First-principles data

r2SCAN predicts that Li2BeO2 (space group I-42d) has an E<sub>f</sub> of -2.4 eV/atom.

r2SCAN predicts that monoclinic Cr<sub>2</sub>SeS<sub>2</sub> (space group C2/c) has an E<sub>f</sub> of -1.0 eV/atom.

r2SCAN gives cubic K<sub>2</sub>LiIrO<sub>6</sub> (space group Fm-3m) an E<sub>f</sub> of -1.1 eV/atom.

r2SCAN+rVV10 predicts that cubic sodium thiochromite (space group Fd-3m) has an E<sub>f</sub> of -1.2 eV/atom.

r2SCAN+U gives orthorhombic Pb<sub>2</sub>TiTcO<sub>6</sub> (space group Amm2) an E<sub>f</sub> of -2.1 eV/atom.

r2SCAN gives hexagonal Na<sub>3</sub>Mn<sub>2</sub>Sn<sub>2</sub> (space group P6/mmm) an E<sub>f</sub> of 0.3 eV/atom.

r2SCAN predicts that cubic RbAgCl<sub>2</sub> (space group Pa-3) has an E<sub>f</sub> of -1.4 eV/atom.

r2SCAN predicts that tetragonal TmMn<sub>2</sub>Ge<sub>2</sub> (space group I4/mmm) has an E<sub>f</sub> of -0.6 eV/atom.

r2SCAN gives monoclinic LiMgH<sub>2</sub>(BH<sub>4</sub>) (space group C2) an E<sub>f</sub> of -0.3 eV/atom.

r2SCAN predicts that cubic strontium titanium oxide (space group Pm-3m) has an E<sub>f</sub> of -3.5 eV/atom. In the lab, it shows a formation enthalpy of -1653 kJ/mol (perovskite, galvanic cell measurements).

r2SCAN gives orthorhombic Y<sub>13</sub>Ni<sub>2</sub>Al<sub>3</sub> (space group Immm) an E<sub>f</sub> of -0.2 eV/atom.

r2SCAN predicts that hexagonal Zr<sub>2</sub>Fe<sub>3</sub>Au (space group P6<sub>3</sub>/mmc) has an E<sub>f</sub> of -0.2 eV/atom.